DFT results

formula & symmetry & system & method & remark & result & expt. \\
\hline
6H-ZnS & - & - & DFT (PBEsol) & - & wavenumber of the lowest-lying optical phonon at the Brillouin zone centre (negative if imaginary) 42.97 1/cm; average high-frequency dielectric constant 6.047; direction-averaged n(0) 2.459; optical birefringence (extraordinary minus ordinary) 0.009 & ZnS (F-43m): electronic permittivity = 5.13; ZnS (cubic, F-43m): refractive index = 2.35 (at 633 nm, bulk); ZnS (wurtzite, P63mc): size of the birefringence = 0.004 (single crystal, at 1400 nm) \\
Cu$_2$SnTe$_3$ & No. 9 & -2% uniaxial strain parallel to [001] & DFT (PBEsol) & - & V/N 27.8 Å³ per atom & - \\
Fe$_2$PtAl$_3$ & No. 123 & -1% uniaxial strain parallel to [100] & SOGGA & - & D(E) averaged from about 0.2 eV below to about 0.2 eV above E$_F$ 0.719 states/eV per atom; spin polarisation near the Fermi level -43.08 %; maximum spin magnetic moment on a single atom 0.291 μB; E(ε) − E(0) 0.440 meV atom⁻¹; tension-positive uniaxial stress -1.150 GPa & - \\
Ca$_2$Ti$_2$SnO$_8$ & No. 12 & -3% uniaxial strain parallel to [001] & MACE-MPA-0+D3(BJ) (machine-learned potential) & - & V/N 12.9 Å³ per atom & - \\
ClF$_5$ & No. 36 & - & OFR2 & doubtful & hole effective mass (harmonic mean over directions) 3.910 m₀ & - \\
NbSn$_2$Se$_6$ & No. 12 & external pressure of 1.5 GPa & rVV10 & - & D(E) averaged from about 0.2 eV below to about 0.2 eV above E$_F$ 0.254 states/eV per atom & - \\
CuIn2PtO6 & R3 & - & DFT (PBEsol) & - & D(E) averaged from about 0.2 eV below to about 0.2 eV above E$_F$ 0.401 states/eV per atom; spin polarisation near the Fermi level -91.26 %; maximum spin magnetic moment on a single atom 0.523 μB & - \\
Hf$_3$PbC$_2$ & No. 194 & - & PET-MAD-S 1.6 (machine-learned potential) & - & G$_{VRH}$ 102.1 GPa; polycrystalline Young's modulus (Hill) 249.6 GPa; C$_{11}$ 293.5 GPa; C$_{12}$ 78.03 GPa; C$_{13}$ 80.65 GPa; C$_{33}$ 281.5 GPa & - \\
Ru$_3$Ge & No. 225 & - & RPA@PBEsol & doubtful: it includes the strain energy of another functional's geometry & formation enthalpy 0.15 eV per atom & - \\
BaSr$_3$S$_4$ & No. 123 & - & MS0 & - & V/N 29.3 Å³ per atom & - \\
Fe2Al9 & P21/c & - & r2SCAN meta-GGA & - & V/N 14.9 Å³ per atom & - \\
KNdO$_2$ & No. 166 & biaxial ε$_∥$ = +1%, (10-10) plane & PBEsol+SOC & - & calculated energy gap 0.00 eV & - \\
Ti$_2$S & No. 194 & using the Ti$_2$Se cell parameters & DFT (PBEsol) & - & C$_{33}$ 217.4 GPa; C$_{44}$ 73.95 GPa; Poisson's ratio (Voigt–Reuss–Hill average) 0.212; longitudinal sound velocity v$_l$ (polycrystalline) 6.568 km/s; polycrystalline shear wave velocity 3.969 km/s; elastic Debye temperature θ$_D$ 508.6 K & - \\
zinc blende AlN & - & strained +1.5% in shear between [110] and [001] & HSE06 hybrid DFT & - & nearest-neighbor distance averaged over all atoms 1.884 Å; shortest bond length from N to its first coordination sphere 1.884 Å; maximum distance from N to its first-shell neighbors 1.896 Å & - \\
Cu$_2$GaAlS$_4$ & No. 82 & - & HSE06 hybrid DFT & - & electron band mass 0.23 m₀ & - \\
CdSnBr$_6$ & No. 148 & - & MACE-MPA-0 (machine-learned potential) & - & V/N 32.3 Å³ per atom & - \\
CrAu$_4$ & No. 87 & - & PBEsol+DMFT & - & largest long-lived d-shell local moment in the paramagnetic state 4.328 μB; largest instantaneous d-shell magnetic moment 4.413 μB & - \\
Mo3S4Te2 & P-3m1 & - & r2SCAN+rVV10 & - & crystal density 6.092 g/cm3; nearest-neighbor distance averaged over all atoms 2.490 Å; a 3.307 Å; lattice parameter c 19.31 Å; average first-shell bond length around the Mo site 2.415 Å & - \\
Ni$_2$AuIn$_2$ & No. 156 & external pressure of 16 GPa & r2SCAN+SOC & - & D(E) averaged from about 0.2 eV below to about 0.2 eV above E$_F$ 0.452 states/eV per atom & - \\
BaNiGe$_2$ & No. 166 & - & MACE-MPA-0 (machine-learned potential) & - & G$_{VRH}$ 31.61 GPa; polycrystalline Young's modulus (Hill) 80.99 GPa; C$_{11}$ 120.6 GPa; C$_{12}$ 41.91 GPa; C$_{13}$ 35.30 GPa; C$_{33}$ 94.38 GPa & - \\
Zr2S3 & C2/m & -2.25% uniaxial strain along [100] & DFT (PBEsol) & - & R at 589 nm 30.41 %; optical constant n at 589 nm 1.875; k at 589 nm 1.585; optical constant n at 193 nm 2.256; k at 193 nm 2.010 & - \\
TiSHCl & R3m & - & r2SCAN+D3(BJ) & - & electron band mass 1.66 m₀ & - \\
InNbO4 & P2/c & -1.6% uniaxial strain along [100] & HSE06 hybrid DFT & - & calculated direct gap E$_g$,dir 4.941 eV & - \\
RbUO3Cl & P21/m & - & MACE-MPA-0 (machine-learned potential) & - & V/N 22.7 Å³ per atom & volume = 20.88 Å³/atom (296 K, diffraction) \\
IrCo$_3$CuAl$_3$ & No. 99 & - & r2SCAN meta-GGA & - & crystal density 8.624 g/cm3; nearest-neighbor distance averaged over all atoms 2.468 Å; a 2.993 Å; lattice parameter c 11.04 Å; average distance from the Ir site to its 14 nearest neighbors 2.768 Å & - \\
W$_3$MoMn$_8$ & No. 156 & - & DFT-LDA & - & D(E) averaged from about 0.4 eV below to about 0.4 eV above E$_F$ 1.272 states/eV per atom & - \\
HfZrNb$_2$Ga$_2$ & No. 107 & - & DFT (PBEsol) & - & V/N 18.2 Å³ per atom & - \\
Ta$_2$Nb$_4$FeIr & No. 6 & - & MACE-MPA-0 (machine-learned potential) & - & G$_{VRH}$ 68.63 GPa; polycrystalline Young's modulus (Hill) 185.4 GPa; Poisson's ratio (Voigt–Reuss–Hill average) 0.351; longitudinal sound velocity v$_l$ (polycrystalline) 4.977 km/s; polycrystalline shear wave velocity 2.385 km/s; elastic Debye temperature θ$_D$ 311.2 K & - \\
TiPtGe & P4/nmm & - & r2SCAN meta-GGA & - & a 4.406 Å; lattice parameter c 5.719 Å; crystal density 9.440 g/cm3; nearest-neighbor distance averaged over all atoms 2.605 Å; shortest bond length from Ti to its first coordination sphere 2.557 Å; maximum distance from Ti to its first-shell neighbors 3.116 Å & - \\
P$_2$OS$_2$ & No. 12 & - & HSE06+D3 & - & crystal density 2.720 g/cm3; nearest-neighbor distance averaged over all atoms 1.927 Å; a 10.45 Å; b-axis lattice constant 3.661 Å; lattice parameter c 9.320 Å; interaxial angle β in the conventional cell 103.5 degrees & - \\
Cu$_2$ZnSnS$_3$Se & No. 9 & +3% biaxial (001) strain at constant perpendicular cell length & PET-MAD-S 1.6 (machine-learned potential) & - & E(ε) − E(0) 16.05 meV atom⁻¹; average in-plane normal stress (+ tensile, − compressive) 3.862 GPa & - \\
In$_2$Al$_2$As$_3$Sb & No. 160 & - & PET-OMat-S (machine-learned potential) & - & G$_{VRH}$ 26.38 GPa; polycrystalline Young's modulus (Hill) 67.41 GPa; C$_{11}$ 86.13 GPa; C$_{12}$ 31.08 GPa; C$_{13}$ 30.07 GPa; C$_{33}$ 100.6 GPa & - \\